Computed values

r2SCAN meta-GGA gives LiLaTi2O6 (#121) (external pressure of 9 GPa) a calculated band gap of 2.69 eV.
GGA-PBE gives ordered W0.5Mo0.5S2 (#187) (-1% equibiaxial strain in (0001)) a calculated band gap of 0.83 eV. As measured, unstrained W0.5Mo0.5S2 (alloy, P63/mmc) has a band gap of 1.4 eV (photoluminescence at ambient conditions).